DFT results

trilithium bismuthide (P63/mmc), +0.8% strain applied along the [11-20] axis
functional: GW (G0W0@PBE)
theoretical Eg^dir: 1.467 eV

InZn2LiSe4 (I-42m), P = 0.5 GPa
functional: HSE06@PBE
theoretical Eg^dir: 2.236 eV

Al2GeSiO7 (Cm)
functional: HSE06@PBE
theoretical Eg^dir: 5.312 eV

AlGaIn2As4 (Cm)
functional: GW (G0W0@PBEsol)
theoretical Eg^dir: 0.873 eV

HfSSe (P3m1)
functional: GW (G0W0@PBEsol)
theoretical Eg^dir: 2.375 eV

hexagonal cadmium(II) telluride (P63mc)
functional: DFT (PBEsol)
theoretical Eg^dir: 0.715 eV
experimental value: CdTe (P63mc): band gap = 1.47 eV (film, UV-Vis absorption)

SnBi2CaO6 (R-3), biaxially strained by +1.5% in the (0001) plane, cell otherwise fixed
functional: HSE06 hybrid DFT
theoretical Eg^dir: 4.149 eV

In4SeS3 (P1), +0.75% biaxial strain in the (001) plane
functional: r2SCAN+D4
theoretical Eg^dir: 1.888 eV

BiPb2ScO6 (Amm2)
functional: LAK
remark: doubtful: the gap is so narrow that the bands may be crossed or inverted
theoretical Eg^dir: 0.055 eV

rutile-type silicon dioxide, +1.2% strain applied along the [110] axis
functional: HSE06@PBE
theoretical Eg^dir: 7.046 eV
experimental value: unstrained SiO2 (P42/mnm): optical gap = 8.75 eV (single crystal, 290 K, optical absorption threshold)

SnSi4C5 (R3m), -1.5% strain applied along the [11-20] axis
functional: r2SCAN meta-GGA
theoretical Eg^dir: 2.804 eV

wurtzite zinc(II) selenide (P63mc)
functional: PBE+D3(BJ)
theoretical Eg^dir: 1.457 eV
experimental value: band gap = 2.8 eV (wurtzite, 300 K, direct)